Task: estimate the HSE result for Mo.
Answer: isotropic Poisson ratio (VRH) 0.291, polycrystalline P-wave velocity 6.788 km s⁻¹, speed of sound (shear waves, polycrystal) 3.683 km s⁻¹ and Debye characteristic temperature from elastic data 491.6 K
As measured, Mo (Im-3m) has a Poisson's ratio of 0.32 (bcc, 298 K), a longitudinal speed of sound of 6.37 km/s (bcc, at 2.25 MHz), a transverse speed of sound of 3350 m/s (298 K) and a Debye temperature of 460 K (calorimetric, low-temperature specific heat).

Task: estimate the AM05 result for a neutral C interstitial in Ca6NbO8 (space group I4/mmm) (30-atom cell, from the pure elements) (remark: doubtful: it includes the strain energy of another functional's geometry).
Answer: ΔE<sub>f</sub> 1.4 eV

Q: What does HSE give for IrCoNi<sub>2</sub>Al<sub>4</sub> (100) (space group #107) (slab thickness = 8.0 Å)?
A: The density of states N(E) averaged over approximately E<sub>F</sub> ± 0.2 eV is 0.306 states/eV per atom.

Task: estimate the rVV10 result for a niobium substitutional on hafnium (Nb<sub>Hf</sub>) in HfZr<sub>2</sub>SnSe<sub>8</sub> (space group #164) (site fraction 1/4) (remark: doubtful).
Answer: energy of substitution 1.9 eV